DFT results

Q: What does PBE0-1/3 give for CuSiF6 (P-1, No. 2)?
A: The net magnetization is 0.12 Bohr magnetons per atom.

Q: What does r²SCAN+D3(BJ) give for C2H6N4Se2 (P21/c, No. 14)?
A: The hole effective mass (harmonic mean over directions) is 1.410 m_e.

Task: estimate the GGA-PBEsol result for ordered MgAu5Al0.5Ga0.5 (P-4m2, No. 115).
Answer: heat of formation -0.26 eV atom⁻¹

Q: What does GGA-PBEsol give for LuAlH4F2 (I4/mmm)?
A: The effective mass of electrons is 0.72 m_e.

Q: What does SOGGA give for WCo5PtAl (Amm2, No. 38)?
A: The computed band gap Eg is 0.00 eV.

Q: What does rev-vdW-DF2 give for ordered Al0.5In0.5SiO3 (P312, No. 149)?
A: The volume per atom is 12.9 Å^3/atom.

Task: estimate the DFT-LDA result for AuCu5Sn6 (P-3m1, No. 164).
Answer: volume per atom 18.5 Å^3/atom

Task: estimate the r²SCAN result for ZrTa6C7 (C2/m, No. 12) (+1% biaxial strain in the (001) plane).
Answer: volume per atom 11.5 Å^3/atom

Q: What does r²SCAN give for Hg3STe2 (P3m1, No. 156)?
A: The Voigt–Reuss–Hill shear modulus is 12.06 GPa, the Young's modulus E in the Hill approximation is 33.10 GPa, the second-order elastic constant C11 is 59.02 GPa, the second-order elastic constant C12 is 38.34 GPa, the second-order elastic constant C13 is 29.81 GPa and the second-order elastic constant C33 is 76.56 GPa.

Q: What does GGA-PBEsol give for VPt2Ge (I4/mmm, No. 139) (remark: not the ground state)?
A: The heat of formation is -0.37 eV atom⁻¹.

Task: estimate the MACE-MPA-0 (machine-learned potential) result for Ag6GeSO8 (I41/amd, No. 141).
Answer: volume per atom 14.7 Å^3/atom
In the lab, Ag6GeSO8 (I41/amd) shows a volume of 14.42 Å³/atom (diffraction).

Task: estimate the DFT-LDA result for Co3Ag4Cu (P2/m).
Answer: net magnetization 0.63 Bohr magnetons per atom

Q: What does r²SCAN give for PbZn3S4 (R3m, No. 160) (on the lattice of PbZn3Se4)?
A: The computed minimum direct band gap is 1.339 eV.

Q: What does M06-2X give for C5H10N2O6 (P21, No. 4) (at 8 GPa)?
A: The computed band gap Eg is 9.49 eV.

Q: What does rVV10 give for C6H5I2N (P212121, No. 19) (+2% biaxial strain in the (010) plane, other dimensions held)?
A: The computed minimum direct band gap is 2.564 eV.

Task: estimate the DFT-LDA result for Sr2IrRhZn4 (Amm2, No. 38) (+3.38% shear strain between [001] and [100]).
Answer: mean density of states in a window of roughly ±0.2 eV centred on EF 0.496 states/eV per atom

Q: What does DFT-LDA give for BaV4O6 (P4/mmm, No. 123)?
A: The computed band gap Eg is 0.00 eV.

Task: estimate the rev-vdW-DF2 result for beta-KrF2 (P42/mnm).
Answer: volume per atom 20.0 Å^3/atom

Task: estimate the r²SCAN result for RbCuInF6 (P312, No. 149).
Answer: heat of formation -2.51 eV atom⁻¹

Task: estimate the r²SCAN result for NiCo3 (P4/mmm).
Answer: heat of formation 0.03 eV atom⁻¹

Q: What does optPBE-vdW give for ordered Cd0.2Mg0.4Zn0.4Se0.2Te0.8 (Cm, No. 8)?
A: The effective mass of electrons is 0.13 m_e.

Q: What does GGA-PBEsol give for Na2TlInI4 (Imma, No. 74)?
A: The hole effective mass (harmonic mean over directions) is 1.258 m_e.

Task: estimate the r²SCAN+D3(BJ) result for 1T''-VTe2 (C2/m).
Answer: shortest V–X distance (X in the first shell) 2.540 Å and longest V–X distance (X = first-shell neighbor) 2.784 Å

Q: What does rVV10 give for C5H9NSe3S (P1, No. 1)?
A: The K0 is 12 GPa.

Q: What does HSE give for Cu2HgSnS2Se2 (P1, No. 1) (at 2 GPa)?
A: The computed minimum direct band gap is 0.486 eV.

Task: estimate the r²SCAN result for VTi5C6 (C2/m, No. 12) (+1.5% biaxial strain in the (100) plane).
Answer: volume per atom 10.2 Å^3/atom

Q: What does GGA-PBEsol give for Cs2PbZn2S4 (C2/m, No. 12) (-0.8% biaxial strain in the (001) plane)?
A: The hole effective mass (harmonic mean over directions) is 1.107 m_e, the median optical transition energy is 5.071 eV, the total energy per atom referenced to zero strain is 0.821 meV/atom and the mean in-plane stress σ∥ (positive = tensile) is -0.540 GPa.

Q: What does PBEsol+DMFT give for Nb6Co7 mu phase (at 20 GPa)?
A: The computed band gap Eg is 0.00 eV.

Q: What does HSE give for C7H10O5 (P1, No. 1)?
A: The computed band gap Eg is 6.63 eV.

Task: estimate the r²SCAN result for HfZr2SiC4 (P3m1, No. 156).
Answer: volume per atom 14.8 Å^3/atom

Task: estimate the WC result for ZnTiF6 (Fm-3m).
Answer: computed band gap Eg 4.57 eV

Q: What does r²SCAN+rVV10 give for ordered PbSnSe1.5Te0.5 (Amm2, No. 38)?
A: The heat of formation is -0.51 eV atom⁻¹.